DFT results

- TiNiCo2 (#123), in the TiRhCo2 lattice: DFT-PBEsol compression modulus 159 GPa
- MnGaAl2 (#139): DFT (LDA) formation energy from the elements -0.14 eV per atom
- GeSi13 (#8), -0.8% [010] uniaxial strain: DFT-PBEsol (remark: doubtful) m_e* 0.26 m_e
- Cs2Ca2AsSb (#99): DFT-r2SCAN average volume per atom 40.5 Å^3/atom
- β-MnB: DFT (LDA) electronic density of states near the Fermi level (within about 0.2 eV) 0.781 states/eV per atom, spin polarization near E_F 29.13 %, largest single-site spin moment (m_max) 1.588 μB
- Pb4SSe2Te (#74), 62% unlike-species pairs, Imma ordering: DFT-PBEsol polycrystalline shear modulus in the Voigt-Reuss-Hill approximation 28.77 GPa, Young's modulus (Voigt–Reuss–Hill average) 72.83 GPa, largest normal-mode wavenumber at the simulation cell's Brillouin-zone center 163.3 cm^-1, energy relative to the ordered P2/m structure 16.18 meV per atom, VRH Poisson's ratio 0.266, longitudinal sound velocity v_l (polycrystalline) 3.321 km s⁻¹
- CS2 (#136), under an applied pressure of 3 GPa: HSE06+D3 (remark: without LO-TO splitting) maximum zone-center phonon frequency (no LO-TO splitting) 1551 cm^-1 [experimental value: CS2 (Cmce) at ambient pressure: highest zone-centre phonon = 1530 cm⁻¹ (ATR infrared)]
- NbMoSeTe3 (#187), -0.75% [1-100] uniaxial strain: BEEF-vdW electronic density of states near the Fermi level (within about 0.4 eV) 0.627 states/eV per atom, energy relative to the unstrained structure 0.447 meV per atom, tension-positive uniaxial stress -0.660 GPa